1. BaZnGeSe4 in Ama2: r²SCAN volume 29 A^3/atom
2. AlCo6Fe5 in Immm: r²SCAN volumetric mass density 7.97 g/cm3, energy relative to competing phases 1 meV atom⁻¹, cohesive energy E_c 4.89 eV atom⁻¹, density of states at the Fermi level 0.19 per eV per atom
3. VNi8Zn7O16 in R-3m: r²SCAN+U volumetric mass density 6.75 g/cm3, energy relative to competing phases 92 meV atom⁻¹
4. PrOs2 in P63/mmc, (10-12) surface, slab: large: RPBE RPBE adsorption energy of N -1.97 eV, RPBE adsorption energy of O -1.48 eV, difference in energy of adsorption (N minus O) at the GGA-RPBE level -0.49 eV
5. RbDyCdSe3 in Cmcm: DD-RSH-CAM (remark: 4f levels left out) offset of the lowest direct gap above the band gap calculated with DD-RSH-CAM 0.00 eV
6. NbSnS2 in P63/mmc: r²SCAN E_form -1.0 eV atom⁻¹
7. PbFCl-type SrClF: HSE net magnetization 0.0 μB/atom
8. Na4La3Sn4 in Immm, no spin: r²SCAN volumetric mass density 5.07 g/cm3, cohesive energy E_c 3.15 eV atom⁻¹, density of states at the Fermi level 0.355 per eV per atom
9. TaNbW in Fmm2, dilute Ag solute: r²SCAN solution energy of Ag 1.42 eV, ΔH_sol(Ag) at saturation 1.42 eV, V(cell with one Ag solute) − V(pristine cell) -0.6 Å^3
10. V3Pb2O9 in Cc: r²SCAN+U E_form -2.2 eV atom⁻¹
11. Nb2BaRb2O7 in I4/mmm: r²SCAN+rVV10 contribution of {001} to the surface area of the equilibrium crystal shape (ECS) 62.2 %
12. Na5H13C4P2O16 in C2/c: HSE theoretical minimum vertical gap between the valence and conduction bands 7.01 eV
13. cubic pyrochlore Y2Ge2O7, substitutional Mg on the Y site: the study of a defect (r²SCAN, against HSE06's band edges, with one trapped carrier's self-interaction removed) defect formation enthalpy at mid-gap E_F under the growth conditions most favourable to the defect 0.15 eV
14. UCoGe in Pnma, (101) surface: r²SCAN electron work function 3.1 eV
15. FeO2 in P42/mnm: r²SCAN maximum local moment m_max 2.93 Bohr magnetons, magnetisation μ_0M 0.00 T, ferromagnetic stabilization energy relative to the lowest competing magnetic order -198 meV per magnetic atom
16. ZrMg2O4 in P4122, (001)-oriented surface: r²SCAN r2SCAN molecular adsorption energy of H2 -0.13 eV
17. YCsS2 in R-3m: r²SCAN+rVV10 volumetric mass density 4.14 g/cm3, energy relative to competing phases -109 meV atom⁻¹, cohesive energy E_c 5.00 eV atom⁻¹
18. Ag2BaGeS4 in I-42m: r²SCAN+rVV10 E_form -0.9 eV atom⁻¹
19. Fe2La2Si2C in C2/m: r²SCAN maximum local moment m_max 1.68 Bohr magnetons, magnetisation μ_0M 0.00 T, modulus of the electron spin polarization P(E_F) 0.00 %, ferromagnetic stabilization energy relative to the lowest competing magnetic order -81 meV per magnetic atom
20. RhAs2 in P21/c, (001)-oriented surface: r²SCAN surface energy 1.1 J/m²
21. Sc in Fm-3m: r²SCAN maximum local moment m_max 0.64 Bohr magnetons, magnetisation μ_0M 0.42 T, modulus of the electron spin polarization P(E_F) 42 %, ferromagnetic stabilization energy relative to the lowest competing magnetic order 7.7 meV per magnetic atom
22. ZnSbO2Cl in P21/c: r²SCAN+rVV10 net magnetization 0.0 μB/atom
23. MgCdTi2O6 in R3: r²SCAN volume 11 A^3/atom
24. InAsTe3 in P21/m: r²SCANh theoretical minimum vertical gap between the valence and conduction bands 0.56 eV, volumetric mass density 6.12 g/cm3, energy relative to competing phases 52 meV atom⁻¹
25. LaLi4P2 in R-3m, (10-11)-oriented surface: r²SCAN electron work function 1.7 eV
26. AgNi2La2 in Cmmm, (151)-oriented surface, non-spin-polarized: r²SCAN+rVV10 electron work function 2.9 eV
27. HgYCsSe3 in Cmcm, (010)-oriented surface: r²SCAN+rVV10 (remark: about 2.3 eV more on a face of like energy) depth of the conduction band minimum below the vacuum level in semilocal DFT 1.20 eV, ionization potential (semilocal DFT) 3.09 eV
28. Mg3N2 in Ia-3: r²SCAN+rVV10 theoretical minimum vertical gap between the valence and conduction bands 2.22 eV; vs expt.: band gap = 2.8 eV
29. GeSb2Te4 in R3m, scheme: MBD-FI, parts: layers: HSE06 without dispersion (on r²SCAN+rVV10's structures) E_exf (HSE06, no dispersion) 1.8 meV/Å^2
30. PdMnGe in P-62m: r²SCAN shear modulus 36 GPa, Young's modulus E 97 GPa
31. Lu16Cu15MnO48 in P1: r²SCAN+U E_form -2.3 eV atom⁻¹
32. Fe5Co3 in Im-3m: r²SCAN E_form -0.2 eV atom⁻¹